{"compound": "InYN₂", "space_group": "R-3m, No. 166", "system": "cell parameters taken from ScInN₂", "method": "PET-OMat-S (machine-learned potential)", "bulk modulus [GPa]": 253}
{"compound": "ordered Hg₀.₂₅Zn₀.₇₅S₀.₇₅Se₀.₂₅", "space_group": "P3m1, No. 156", "method": "PET-OMat-S (machine-learned potential)", "bulk modulus [GPa]": 58}
{"compound": "Mn₂Mg₂N", "space_group": "P4/mmm, No. 123", "method": "PET-OMat-S (machine-learned potential)", "remark": "not the ground state", "bulk modulus [GPa]": 65}
{"compound": "wurtzite aluminum phosphide", "method": "BLYP", "bulk modulus [GPa]": 75, "lab value": "AlP (F-43m): bulk modulus 95 GPa"}
{"compound": "B2 nickel monoaluminide", "method": "PBE", "bulk modulus [GPa]": 160, "lab value": "bulk modulus 166 GPa"}
{"compound": "Ti₄C₃N", "space_group": "Pm-3m, No. 221", "method": "r2SCAN", "bulk modulus [GPa]": 276}
{"compound": "ordered PbZnS₁.₇₅Se₀.₂₅", "space_group": "Cm, No. 8", "method": "PET-OMat-S (machine-learned potential)", "bulk modulus [GPa]": 43}
{"compound": "gallium arsenide (GaAs)", "space_group": "Pa-3, No. 205", "system": "cell parameters taken from InAs", "method": "PET-OMat-S+D3(BJ) (machine-learned potential)", "bulk modulus [GPa]": 20, "lab value": "unstrained GaAs (cubic, F-43m): bulk modulus 75 GPa"}
{"compound": "LuGa2AlO6", "space_group": "R3", "method": "PBE", "bulk modulus [GPa]": 176}
{"compound": "FePtPdNi", "space_group": "R3m", "method": "PET-OMat-S (machine-learned potential)", "bulk modulus [GPa]": 184}
{"compound": "ZnHg₄CdSe₆", "space_group": "Cm, No. 8", "method": "PBEsol", "bulk modulus [GPa]": 53}
{"compound": "Ga3InN4", "space_group": "P-43m", "method": "GFN1-xTB (tight binding)", "bulk modulus [GPa]": 93}
{"compound": "MoLi₄O₄", "space_group": "I4/m, No. 87", "method": "MACE-MPA-0 (machine-learned potential)", "bulk modulus [GPa]": 84}
{"compound": "α-Mg3Bi2", "space_group": "P-3m1", "method": "BLYP+D3(BJ)", "bulk modulus [GPa]": 43, "lab value": "bulk modulus 37 GPa (trigonal CaAl2Si2-type, 300 K, equation of state fit to powder XRD)"}
{"compound": "cubic barium titanate", "space_group": "Pm-3m, No. 221", "method": "PBEsol", "bulk modulus [GPa]": 180, "lab value": "bulk modulus 200 GPa (cubic perovskite)"}
{"compound": "WTiSi2", "space_group": "P-6m2", "method": "MACE-MPA-0 (machine-learned potential)", "bulk modulus [GPa]": 137}
{"compound": "wurtzite GaN", "space_group": "P63mc", "method": "PBEsol", "bulk modulus [GPa]": 193, "lab value": "bulk modulus 210 GPa (wurtzite, Brillouin scattering)"}
{"compound": "NbBiK₂O₆", "space_group": "Fm-3m, No. 225", "method": "SevenNet-l3i5 (machine-learned potential)", "bulk modulus [GPa]": 126}
{"compound": "ferroelectric orthorhombic hafnium oxide", "method": "PBEsol", "bulk modulus [GPa]": 222, "lab value": "HfO2 (PbCl2 type, Pnma): bulk modulus 340 GPa"}
{"compound": "wurtzite AlN", "space_group": "P63mc", "method": "PBEsol", "bulk modulus [GPa]": 201, "lab value": "bulk modulus 201 GPa (ceramic, hot pressed, 1% porosity)"}
{"compound": "LiLaRu2O6", "space_group": "Imm2", "method": "MACE-MPA-0 (machine-learned potential)", "bulk modulus [GPa]": 152}
{"compound": "HgMnS₂", "space_group": "P-4m2, No. 115", "method": "PBE", "remark": "not the ground state", "bulk modulus [GPa]": 56}
{"compound": "rocksalt lanthanum antimonide", "method": "PBEsol", "bulk modulus [GPa]": 58, "lab value": "bulk modulus 71.5 GPa"}
{"compound": "NiPtPdRu", "space_group": "Pmmm, No. 47", "method": "SevenNet-0 (machine-learned potential)", "bulk modulus [GPa]": 223}
{"compound": "2H-WS2", "space_group": "P63/mmc", "method": "rev-vdW-DF2", "bulk modulus [GPa]": 60, "lab value": "bulk modulus 61 GPa"}
{"compound": "InSc₂YP₄", "space_group": "I4/mmm, No. 139", "method": "PBEsol", "bulk modulus [GPa]": 94}
{"compound": "TaWNbSi₆", "space_group": "I4mm, No. 107", "method": "PET-OMat-S (machine-learned potential)", "bulk modulus [GPa]": 183}
{"compound": "zincblende cadmium selenide", "space_group": "F-43m, No. 216", "method": "MACE-MPA-0 (machine-learned potential)", "bulk modulus [GPa]": 39, "lab value": "CdSe (P63mc): bulk modulus 53.4 GPa"}
{"compound": "fcc Ca", "space_group": "Fm-3m", "method": "PBE", "bulk modulus [GPa]": 18, "lab value": "bulk modulus 17.2 GPa (fcc, 298 K, annealed)"}
{"compound": "ZrSi₅N₈", "space_group": "R-3m, No. 166", "method": "PBE", "bulk modulus [GPa]": 239}
{"compound": "GeSi9", "space_group": "I-4", "method": "GFN1-xTB (tight binding)", "bulk modulus [GPa]": 82}
{"compound": "magnesium germanium nitride (MgGeN₂)", "space_group": "P3m1, No. 156", "method": "PET-MAD-S 1.6 (machine-learned potential)", "bulk modulus [GPa]": 137}